* cinnabar (mercury(II) sulfide) (space group No. 154), -1.5% biaxial strain in the (11-20) plane: rev-vdW-DF2 (remark: doubtful: two programs disagree under rev-vdW-DF2) theoretical Eg^dir 1.277 eV; vs expt.: unstrained HgS (P3221): band gap = 2.0 eV
* AgScF₄ (space group No. 123): DFT-HSE06 atomic volume 12.9 Å³/atom
* C₄H₆ (space group No. 12), -2.25% biaxial strain in the (001) plane: HSE06+D3(BJ) theoretical Eg^dir 6.186 eV
* Sr₂Ca₂AsBiO (space group No. 107), -1.5% biaxial strain in the (110) plane: DFT-r2SCAN onset of the high-absorption region (α ≥ 10/μm) 2.388 eV, power reflection coefficient at 589 nm 27.99 %, RI at 589 nm 3.231, RI at 193 nm 1.361, absorption index k at 193 nm 1.884
* KMnVF₆ (space group No. 149): CHGNet 0.3.0 (machine-learned potential) atomic volume 16.9 Å³/atom
* Zr₆SiSb₂ (space group No. 189): DFT-r2SCAN formation enthalpy -0.82 eV/atom
* Hg3ZnSe3Te (space group Pmm2): DFT-PBEsol G_Hill 16.25 GPa, Hill Young's modulus EH 44.08 GPa, ν (Hill average) 0.356, longitudinal sound velocity vl (polycrystalline) 3.122 km/s, aggregate shear-wave velocity VS 1.474 km/s, Debye temperature from elastic constants 161.4 K
* Ti₇AlN₂ (space group No. 225): DFT-r2SCAN bulk elastic modulus 172 GPa